DFT results

HSEsol predicts that YPdSi2 (R-3m) has a density of states within about 0.2 eV of the Fermi level of 0.277 states/eV per atom and a mean Fermi velocity of 7.357 10⁵ m/s. MACE-MPA-0 (machine-learned potential) predicts that Ga4AlP4Sb (Imm2, orthorhombic) (-2% biaxial strain in the (001) plane) has a lowest optical phonon at the zone centre (negative if imaginary) of 64.74 cm⁻¹. r2SCAN predicts that LiInRuH6 (P312, trigonal) has a volume of 10 Å³ per atom. PBEsol+DMFT gives IrNiCu (I4mm) (at 10 GPa) a largest lasting moment of a d shell in the paramagnet of 0.159 μB, a largest instantaneous moment of a d shell of 1.039 μB and a mass enhancement of the quasiparticles of 1.259. LDA predicts that NaMgCuSe2 (P2/c, monoclinic) (remark: doubtful) has a hole mass (harmonic mean over directions) of 0.852 m_e. PBEsol gives β-Ti3Au (Pm-3n, cubic) (remark: without LO-TO splitting) a highest zone-center phonon of 316 cm⁻¹. PBEsol gives OsRuFe2P8 (C2/m, monoclinic) (+2% uniaxial strain along [001]) an energy relative to the unstrained cell of 7.580 meV/atom and a uniaxial stress, positive in tension of 8.947 GPa. PET-MAD-S 1.6 (machine-learned potential) gives SrAg2GaSn (Imm2) a formation energy of -0.4 eV per atom. MACE-MPA-0 (machine-learned potential) predicts that SrZn4S5 (C2/m, monoclinic) has a formation energy of -0.8 eV per atom. r²SCAN-L gives Ti2Sn3C5 (P3m1) a formation energy of 0.2 eV per atom. HSE06 predicts that RhIn2 (Fm-3m, cubic) has a density of states within about 0.2 eV of the Fermi level of 0.408 states/eV per atom and a mean Fermi velocity of 11.00 10⁵ m/s. r2SCAN gives SrAg2PbS4 (I-42m) (+1.5% uniaxial strain along [100]) a lattice constant c of 7.785 Å, a density of 5.554 g/cm³, a mean distance to the nearest neighbour of 2.613 Å, a shortest distance from S to its first shell of neighbours of 2.494 Å, a longest distance from S to its first shell of neighbours of 2.500 Å and a mean transverse strain of -0.475 %. r2SCAN predicts that SrB2C2 (I4/mcm, tetragonal) has an electron effective mass of 0.89 electron masses. HSE06 gives PdSn2 (Fm-3m, cubic) a volume of 23 Å³ per atom. When PdSn2 (I41/acd) is measured, the volume is 21.37 Å³/atom (diffraction). LDA predicts that CaPbF6 (R-3, rhombohedral) (remark: doubtful: it includes the strain energy of another functional's geometry) has a formation energy of -2.9 eV per atom. HSE06+D3(BJ) predicts that BiSbSSe2 (P3m1, trigonal) has an electron effective mass of 0.14 electron masses. r²SCAN+D3(BJ) gives ZnBiI (Cmcm, orthorhombic) (remark: without LO-TO splitting) a highest zone-center phonon of 191 cm⁻¹. r2SCAN gives Ag2CdSiS3Se (Cm, monoclinic) a formation energy of -0.5 eV per atom. rev-vdW-DF2 predicts that GaAl3AsSb3 (Amm2, orthorhombic) (at 1 GPa) has a computed band gap of 0.0 eV. PBEsol predicts that BaPtPb3 (I4mm, tetragonal) (remark: without LO-TO splitting) has a highest zone-center phonon of 140 cm⁻¹. r2SCAN gives body-centered cubic Ta a lattice constant a of 3.305 Å, a density of 16.65 g/cm³, a mean distance to the nearest neighbour of 2.862 Å and a mean distance from Ta to its 8 nearest neighbours of 2.862 Å. Experiment gives it a = 3.32 Å (bcc) and a density of 16.6 g/cm³ (cubic). TASK gives Sn2S3Se (Ima2, orthorhombic) (-3% biaxial strain in the (001) plane) a computed smallest direct gap of 1.366 eV. r2SCAN predicts that SnPbHf2O6 (R3m, rhombohedral) (remark: doubtful) has a hole mass (harmonic mean over directions) of 1.077 m_e. PBEsol predicts that IrPdCuGa (F-43m, cubic) has a formation energy of -0.3 eV per atom.